When ordered AlP0.5As0.5 in P3m1 is calculated with MACE-MPA-0 (machine-learned potential), the volume is 22.1 Å³ per atom.
We ran PBE on ferroelectric LiNbO3 in R3c and found that its volume is 10.9 Å³ per atom. When it is measured, the volume is 10.61 Å³/atom (293 K, diffraction).
When zinc-blende GaSb in F-43m is calculated with LDA, the volume is 27.8 Å³ per atom.
We ran PET-MAD-S 1.6+D3(BJ) (machine-learned potential) on ordered Ga0.25Sc0.75N in Cm and found that its volume is 12.7 Å³ per atom.
We ran PW91 on InAlO3 in Cm and found that its volume is 11.6 Å³ per atom.
When Ni2In3 in P-3m1 is calculated with LDA, the volume is 16.8 Å³ per atom. In the lab, it shows a volume of 17.65 Å³/atom (diffraction).
We ran MACE-MPA-0+D3(BJ) (machine-learned potential) on LiBi4Sb4InTe14 in P2/m and found that its volume is 31.7 Å³ per atom.
When Ti4Ge2Ni5Si in C2 is calculated with MACE-MPA-0 (machine-learned potential), the volume is 13.5 Å³ per atom.
When rock-salt NbC is calculated with PBE, the volume is 11.4 Å³ per atom. In experiments on it, the volume is 11.16 Å³/atom (diffraction).
We ran SevenNet-l3i5 (machine-learned potential) on YTaO4 in I-4m2 and found that its volume is 15.1 Å³ per atom. In the lab, YTaO4 (P2/c) shows a volume of 12.21 Å³/atom (diffraction).
We ran r2SCAN on CsRbPdBr6 in F-43m and found that its volume is 33.3 Å³ per atom.
When B3 MgSe is calculated with r2SCAN, the volume is 26.2 Å³ per atom.
We ran PET-OMat-S (machine-learned potential) on ordered Zr0.5Ti0.5B2 in Immm and found that its volume is 9.5 Å³ per atom.
When ordered Cd0.5Zn0.5S in P3m1 is calculated with PBEsol, the volume is 21.9 Å³ per atom.
We ran MACE-MPA-0+D3(BJ) (machine-learned potential) on ordered Al0.25Ga0.75Se0.25S0.75 in P3m1 and found that its volume is 22.8 Å³ per atom.
When zinc-blende AlP in F-43m is calculated with MS2, the volume is 20.5 Å³ per atom.
We ran PBEsol on Mg3ZnO4 in Pm and found that its volume is 11.9 Å³ per atom.
When Ni3Ga4 in C2/m is calculated with vdW-DF-C09, the volume is 14.3 Å³ per atom. In experiments on Ni3Ga4 (Ia-3d), the volume is 13.27 Å³/atom (diffraction).
We ran rigid-ion Morse (force field) on Sc2O3 in R-3c and found that its volume is 11.7 Å³ per atom. When Sc2O3 (Ia-3) is measured, the volume is 11.92 Å³/atom (diffraction).
When B2 ScCu is calculated with PBEsol, the volume is 16.5 Å³ per atom. In the lab, ScCu (Pm-3m) shows a volume of 17.26 Å³/atom (diffraction).
We ran MACE-MPA-0 (machine-learned potential) on AlNi5 in C2/m and found that its volume is 11.2 Å³ per atom.
We ran rev-vdW-DF2 on LiZnPSe4 in I-4 and found that its volume is 24.8 Å³ per atom.
We ran PBEsol on WN in P63/mmc and found that its volume is 9.9 Å³ per atom. Experiment gives WN (P-6m2) a volume of 10.23 Å³/atom (diffraction).
When ordered Hf0.5Ti0.5Cl4 in P-1 is calculated with rev-vdW-DF2, the volume is 25.7 Å³ per atom.